DFT results

zinc-blende boron arsenide by DSH → calculated bandgap energy 1.89 eV [measured: band gap = 1.82 eV (cubic (zinc blende), single crystal, 300 K, UV-visible absorption)]
orthorhombic silicon disulfide (space group Ibam, No. 72) by r²SCAN0 → calculated bandgap energy 4.80 eV
SrGaAlTe₄ (space group P4/nbm, No. 125) by MS-PBEl → calculated bandgap energy 0.96 eV
Ba₂P (space group I4/mmm, No. 139) by rMS-RPBEl → mean atomic volume 36.8 Å³/atom
ordered AlP₀.₂₅As₀.₇₅ (space group P-4m2, No. 115), +3% equibiaxial strain in (001), other strain components zero by PBE0 → calculated bandgap energy 2.82 eV
Au₂H₂SeS (space group Cm, No. 8) by rVV10 (remark: doubtful: the cell and its end members may not have kept one structure) → ΔH_mix relative to AuHS (Aem2) and AuHSe (Aem2) 1.765 meV per atom
Re₂CoGa (space group F-43m, No. 216), with the lattice vectors of Mn₂CoGa by MS2 → net magnetic moment μ 0.44 μB per atom
CdHg4STe4 (space group Imm2) by DFT-PBEsol → lowest zone-center optical phonon frequency (negative if imaginary) 14.78 cm^-1, Tr(κ_L)/3 at 300 K 0.827 W/(m K), isotopically pure lattice thermal conductivity κ_pure at 300 K, averaged over x, y and z 0.830 W/(m K)
GeP2 (space group Pa-3) by DFT (LDA) → DOS near E_F (about ±0.4 eV) 0.276 states/eV per atom
ZnInGaSe₄ (space group I-4, No. 82) by r²SCAN+D3(BJ)-ATM → mean atomic volume 25.3 Å³/atom
Ca3Nb2O8 (space group C2/m) by r²SCAN+D3(BJ)-ATM → average high-frequency dielectric constant 3.310, n_∞ (orientational average) 1.819
ordered GeS₀.₅Se₀.₂₅Te₀.₂₅ (space group Cm, No. 8), under 1.5 GPa by MACE-MPA-0 (machine-learned potential) → mean atomic volume 22.6 Å³/atom